Simulation summary

As measured, ZnTe (P63mc) has a band gap of 2.3 eV (nanostructure, micro-photoluminescence of single nanowires at room temperature).
Task: estimate the r2SCAN+SOC result for a magnesium substitutional on zinc in hexagonal ZnTe (No. 186) (sublattice concentration 1/18).
Answer: calculated widest gap near the Fermi level 1.503 eV and calculated gap between filled and empty levels 1.503 eV

Task: estimate the DFT-HSE06 result for RbK5As2(11-20) (No. 156) (5.8 Å thick film).
Answer: ionization potential 2.06 eV